Calculated properties

According to PET-OMat-S (machine-learned potential), Hg3S2Se [I-4m2] (lattice parameters set to Cd3S2Se values) has a G_VRH of 15.09 GPa, a modulus of elasticity (Hill average) of 41.37 GPa, an elastic stiffness constant C11 of 80.51 GPa, an elastic stiffness constant C12 of 31.30 GPa, an elastic stiffness constant C13 of 48.41 GPa and an elastic stiffness constant C33 of 64.31 GPa.
At the MACE-MPA-0 (machine-learned potential) level, MnCu3Sb2 [P4mm] shows a G_VRH of 25.82 GPa, a modulus of elasticity (Hill average) of 68.99 GPa, an elastic stiffness constant C11 of 102.8 GPa, an elastic stiffness constant C12 of 37.96 GPa, an elastic stiffness constant C13 of 60.59 GPa and an elastic stiffness constant C33 of 116.2 GPa.
When unstrained TiCo (Pm-3m) is measured, the shear modulus is 54 GPa, the Young's modulus is 143 GPa, the C11 is 203 GPa (rectangular parallelepiped resonance), the C12 is 129 GPa (rectangular parallelepiped resonance) and the C44 is 68 GPa (rectangular parallelepiped resonance). According to EAM (force field), TiCo [Pm-3m] (lattice parameters set to CoFe values) has a G_VRH of 88.15 GPa, a modulus of elasticity (Hill average) of 243.9 GPa, an elastic stiffness constant C11 of 382.5 GPa, an elastic stiffness constant C12 of 332.0 GPa, an elastic stiffness constant C44 of 189.4 GPa and a νH of 0.384.
According to SevenNet-0 (machine-learned potential), ThK2F6 [P-62m] has a G_VRH of 17.35 GPa, a modulus of elasticity (Hill average) of 45.74 GPa, an elastic stiffness constant C11 of 61.63 GPa, an elastic stiffness constant C12 of 32.01 GPa, an elastic stiffness constant C13 of 20.51 GPa and an elastic stiffness constant C33 of 114.3 GPa.
At the GFN1-xTB (tight binding) level, Al2Ga2P3Sb [Pm] shows a G_VRH of 33.99 GPa, a modulus of elasticity (Hill average) of 87.56 GPa, a νH of 0.288, a Vickers hardness (empirical model) of 5.133 GPa, a speed of sound (longitudinal, polycrystalline) of 5.557 km/s and a transverse wave speed cT in a polycrystalline solid of 3.033 km/s.
According to PET-OMat-S (machine-learned potential), TaHfRu4Si4 [P4/mmm] has a G_VRH of 64.95 GPa, a modulus of elasticity (Hill average) of 176.3 GPa, an elastic stiffness constant C11 of 290.9 GPa, an elastic stiffness constant C12 of 157.7 GPa, an elastic stiffness constant C13 of 159.2 GPa and an elastic stiffness constant C33 of 318.1 GPa.
At the PET-OMAD-S (machine-learned potential) level, MgCd4Se2Te3 [Imm2] shows a G_VRH of 13.57 GPa, a modulus of elasticity (Hill average) of 36.83 GPa, a νH of 0.357, a speed of sound (longitudinal, polycrystalline) of 3.376 km/s, a transverse wave speed cT in a polycrystalline solid of 1.593 km/s and an elastic Debye temperature θD of 169.0 K.
At the DFT (PBEsol) level, cotunnite-type SrH2 [Pnma] shows a G_VRH of 26.05 GPa, a modulus of elasticity (Hill average) of 64.44 GPa, a νH of 0.237, a speed of sound (longitudinal, polycrystalline) of 4.666 km/s and a transverse wave speed cT in a polycrystalline solid of 2.739 km/s.
At the SevenNet-l3i5 (machine-learned potential) level, Ti2ZrHfSi4 [Pm] shows a G_VRH of 76.20 GPa and a modulus of elasticity (Hill average) of 194.6 GPa.
According to MACE-MPA-0 (machine-learned potential), Co6MnO8 [R-3m] (remark: doubtful) has a G_VRH of 61.40 GPa, a modulus of elasticity (Hill average) of 159.1 GPa, a νH of 0.295, a speed of sound (longitudinal, polycrystalline) of 6.136 km/s, a transverse wave speed cT in a polycrystalline solid of 3.307 km/s and an elastic Debye temperature θD of 500.7 K.
According to SevenNet-0 (machine-learned potential), Sr2HfRuO6 [P4/mmm] has a G_VRH of 71.75 GPa, a modulus of elasticity (Hill average) of 186.6 GPa, an elastic stiffness constant C11 of 275.6 GPa, an elastic stiffness constant C12 of 92.14 GPa, an elastic stiffness constant C13 of 94.85 GPa and an elastic stiffness constant C33 of 284.4 GPa.
According to Stillinger-Weber (force field), Zn4HgS3Se2 [Cm] has a G_VRH of 27.95 GPa, a modulus of elasticity (Hill average) of 74.83 GPa, a νH of 0.339, a speed of sound (longitudinal, polycrystalline) of 4.598 km/s, a transverse wave speed cT in a polycrystalline solid of 2.272 km/s and an elastic Debye temperature θD of 271.1 K.
At the MACE-MPA-0 (machine-learned potential) level, Fe2ZnSe4 [Fd-3m] shows a G_VRH of 30.25 GPa, a modulus of elasticity (Hill average) of 77.58 GPa, an elastic stiffness constant C11 of 90.81 GPa, an elastic stiffness constant C12 of 43.79 GPa, an elastic stiffness constant C44 of 35.80 GPa and a νH of 0.282.
At the PET-MAD-S 1.6 (machine-learned potential) level, HgMgS2 [P4/mmm] shows a G_VRH of 33.02 GPa, a modulus of elasticity (Hill average) of 86.36 GPa, an elastic stiffness constant C11 of 126.7 GPa, an elastic stiffness constant C12 of 48.31 GPa, an elastic stiffness constant C13 of 53.08 GPa and an elastic stiffness constant C33 of 111.0 GPa.
According to SevenNet-0+D3(BJ) (machine-learned potential), ScSb3Se3Te3 [R3m] has a G_VRH of 11.24 GPa, a modulus of elasticity (Hill average) of 30.91 GPa, an elastic stiffness constant C11 of 59.80 GPa, an elastic stiffness constant C12 of 31.25 GPa, an elastic stiffness constant C13 of 31.61 GPa and an elastic stiffness constant C33 of 62.59 GPa.
At the optB88-vdW level, AlScYN3 [P3m1] shows a G_VRH of 108.0 GPa, a modulus of elasticity (Hill average) of 272.4 GPa, an elastic stiffness constant C11 of 347.0 GPa, an elastic stiffness constant C12 of 128.8 GPa and an elastic stiffness constant C13 of 86.22 GPa.
At the PET-OMat-S (machine-learned potential) level, Sc3Ga5N8 [P3m1] shows a G_VRH of 67.12 GPa, a modulus of elasticity (Hill average) of 175.1 GPa, an elastic stiffness constant C11 of 257.8 GPa, an elastic stiffness constant C12 of 100.2 GPa, an elastic stiffness constant C13 of 94.28 GPa and an elastic stiffness constant C33 of 250.6 GPa.
At the rigid-ion Morse (force field) level, MgCo2O3 [P3m1] shows a G_VRH of 31.98 GPa, a modulus of elasticity (Hill average) of 88.05 GPa, an elastic stiffness constant C11 of 183.4 GPa, an elastic stiffness constant C12 of 95.03 GPa, an elastic stiffness constant C13 of 78.93 GPa and an elastic stiffness constant C33 of 199.7 GPa.
According to PET-OMAD-S (machine-learned potential), K5PS4Cl2 [Amm2] has a G_VRH of 8.18 GPa, a modulus of elasticity (Hill average) of 20.65 GPa, a νH of 0.263, a speed of sound (longitudinal, polycrystalline) of 3.599 km/s, a transverse wave speed cT in a polycrystalline solid of 2.042 km/s and an elastic Debye temperature θD of 217.5 K.
According to MACE-MPA-0 (machine-learned potential), MoMnSi2 [P21] has a G_VRH of 95.80 GPa and a modulus of elasticity (Hill average) of 239.2 GPa.
According to PET-MAD-S 1.6 (machine-learned potential), GaIn2As3 [I-4m2] (lattice parameters set to In2GaP3 values) has a G_VRH of 28.91 GPa, a modulus of elasticity (Hill average) of 78.60 GPa, an elastic stiffness constant C11 of 138.0 GPa, an elastic stiffness constant C12 of 58.03 GPa, an elastic stiffness constant C13 of 81.95 GPa and an elastic stiffness constant C33 of 120.2 GPa.
At the DFT (PBE) level, La4InSnGe4 [P4/m] shows a G_VRH of 28.75 GPa, a modulus of elasticity (Hill average) of 74.18 GPa, an elastic stiffness constant C11 of 79.14 GPa, an elastic stiffness constant C12 of 40.55 GPa, an elastic stiffness constant C13 of 47.41 GPa and an elastic stiffness constant C33 of 110.2 GPa.
At the SevenNet-0 (machine-learned potential) level, Fe2PtPd [Pmmm] shows a G_VRH of 60.83 GPa, a modulus of elasticity (Hill average) of 158.2 GPa, a νH of 0.300, a speed of sound (longitudinal, polycrystalline) of 4.144 km/s, a transverse wave speed cT in a polycrystalline solid of 2.214 km/s and an elastic Debye temperature θD of 306.8 K.
At the SevenNet-l3i5+D3(BJ) (machine-learned potential) level, Zn4CdS5 [R3m] shows a G_VRH of 24.52 GPa, a modulus of elasticity (Hill average) of 66.12 GPa, an elastic stiffness constant C11 of 111.3 GPa, an elastic stiffness constant C12 of 53.88 GPa, an elastic stiffness constant C13 of 48.72 GPa and an elastic stiffness constant C33 of 129.0 GPa.